DFT results

A two-dimensional structure of Bi2Te2Se (space group R-3m) (3 ML) was studied in SCAN, where its calculated Eg (direct) equals 0.431 eV. As measured, bulk Bi2Te2Se (R-3m) has a band gap of 0.29 eV (maximum of Bi2Te3-Bi2Se3 solid solutions, near this composition).
Within PBE0@PBE, InGa2Al2As5(0 1 0) (space group Cm) (thickness t = 4.1 Å) is found to have a calculated Eg (direct) of 3.133 eV.
The (100) surface of GeSe2 (space group Fdd2) (9.8 Å film) was studied in DFT-PBE, where its calculated Eg (direct) equals 1.180 eV. As measured, bulk GeSe2 (P21/c) has a band gap of 2.5 eV (crystalline).
β-silicon nitride(0001) (thickness t = 4.4 Å) was studied in HSEsol, where its calculated Eg (direct) equals 2.553 eV. Measurements on bulk Si3N4 (cubic spinel, Fd-3m) find a band gap of 4.8 eV (powder, soft X-ray absorption and emission spectroscopy).